Computed values

[r2SCAN] Sr3MnAsF5 (R3m): total magnetic moment per atom = 0.0 Bohr magnetons per atom
[r2SCAN] Ca2Ni3Ge (R-3m): formation energy = -0.3 eV atom⁻¹
[r2SCAN] silver fluoride (C2/c): total magnetic moment per atom = 0.0 Bohr magnetons per atom
[r2SCAN+rVV10] CsLi2Cl3 (Cmc21): D_calc = 2.78 g/cc, energy above the lowest-energy combination of other phases = 0 meV/atom, E_coh = 3.52 eV atom⁻¹
[r2SCAN] Th3Ir2AgGa3 (P-62m): shear modulus = 49 GPa, Young's modulus E = 129 GPa
[G0W0 with the Bethe-Salpeter equation (from r2SCAN)] potassium tantalate (Fd-3m): lowest G₀W₀-BSE excitation energy at Q = 0 = 5.04 eV, calculated excitonic binding energy entering the optical bandgap = 0.49 eV
[PBE] SrSO4 (Cmcm): volume = 15 Å³/atom [experiment: SrSO4 (Pnma): volume 12.79 Å³/atom (diffraction)]
[r2SCAN linear response, Monte Carlo] CuCoMn2Se4 (I-4), transition: Curie: TC from linear-response Jij = 496 K
[r2SCAN] SrRhZn2 (R-3m): bulk modulus = 69 GPa
[r2SCAN] K3AlNb2O8 (P-3m1): formation energy = -2.7 eV atom⁻¹
[the learned potential PET-MAD, at its own relaxed structure and not DFT's] Li2Ag2SiTe4 (Pban): volume per atom (ML potential) = 32.98 Å³/atom, formation energy predicted by a machine-learning potential = -0.398 eV atom⁻¹, machine-learning force field (MLFF) energy above rival phases = 81 meV/atom
[HSEsol] CsAgBrCl2 (I4/mmm): total magnetic moment per atom = 0.0 Bohr magnetons per atom
[r2SCAN] ScPa3S4 (Pm-3m): formation energy = -1.8 eV atom⁻¹
[r2SCAN+rVV10] Na3Au3Sb2 (R-3m): formation energy = -0.4 eV atom⁻¹
[r2SCAN] LiNbIrSn (F-43m): bulk modulus = 164 GPa
[r2SCAN+rVV10] Rb2Mg3GeP4 (C222): formation energy = -0.7 eV atom⁻¹
[r2SCAN+rVV10] EuIBr (Pnma): volume = 32 Å³/atom [experiment: volume 32.41 Å³/atom (293 K, diffraction)]
[PBE] LiCu3O3 (P4/mmm): formation energy = -0.7 eV atom⁻¹
[r2SCAN+rVV10] ZnSc2Se4 (Fd-3m): D_calc = 4.76 g/cc, E_coh = 4.62 eV atom⁻¹
[r2SCAN+rVV10] NaH2P3O6F6 (Pbcn): formation energy = -2.4 eV atom⁻¹
[r2SCAN] CuRh2O6 (Pnnm), without spin polarization: shear modulus = 85.4 GPa, Young's modulus E = 223 GPa
[PBE] PtIrF8 (P21): formation energy = -1.3 eV atom⁻¹
[r2SCAN+U] cubic perovskite thallium manganese fluoride: D_calc = 6.88 g/cc, energy above the lowest-energy combination of other phases = -38 meV/atom [experiment: density 6.79 g/cm³ (cubic perovskite)]
[r2SCAN] Os3Ga2Ge3 (P-4n2): D_calc = 12.79 g/cc, energy above the lowest-energy combination of other phases = 28 meV/atom, E_coh = 5.31 eV atom⁻¹
[r2SCAN] CsPaF6 (P-31c): volume = 25 Å³/atom
[r2SCAN with spin-orbit coupling] Tl3TaS4 (I-43m): r2SCAN spin splitting at the valence band maximum = 5 meV, Rashba parameter at the VBM (r2SCAN) = 0.20 eV Å, fraction of the valence-band-edge spin texture along a single axis (r2SCAN) = 100 %, overall single-axis fraction of the VBM spin texture (r2SCAN) = 33 %, spin-orbit split-off energy ΔSO of the conduction band in r2SCAN = 0.627 eV
[HSE06] LaLuOSe2 (P21/m): calculated energy band gap = 2.7 eV
[HSE06] BiCdO2Cl (P21/m): calculated energy band gap = 4.2 eV
[r2SCAN] Cr2TiO6 (P42/mnm): calculated energy band gap = 0.0 eV
[r2SCAN+U] ordered W0.5Mo0.5O3 (P-1): bulk modulus = 38 GPa
[PBE+U linear response] rhombohedral iron(III) fluoride, transition: Néel: Curie-Weiss temperature from linear response = -533 K, magnon bandwidth from linear-response theory = 61 meV, spin-wave velocity vsw from linear-response theory = 20.6 km s⁻¹ [experiment: Curie-Weiss temperature -600 K (rhombohedral, approximate)]
[r2SCAN] SrO3 (Aea2): formation energy = -1.5 eV atom⁻¹